Hf2Ga (I4/mcm): calculated and measured properties

Lattice constant c: calculated: PBEsol 5.244 Å; PBE 5.295 Å; r2SCAN 5.254 Å | lab: 5.295 Å (Al2Cu type); 5.294 Å (diffraction)
Superconducting temperature: calculated: PBEsol with spin–orbit coupling, by McMillan's formula 1 K; r2SCAN 1.5 K; PBEsol with spin–orbit coupling, by Allen and Dynes formula 1.1 K; PBEsol with spin–orbit coupling 0.92 K; r²SCAN, by McMillan's formula 1.7 K; r²SCAN, by Allen and Dynes formula 1.7 K | lab: 0.21 K (C16 (Al2Cu type))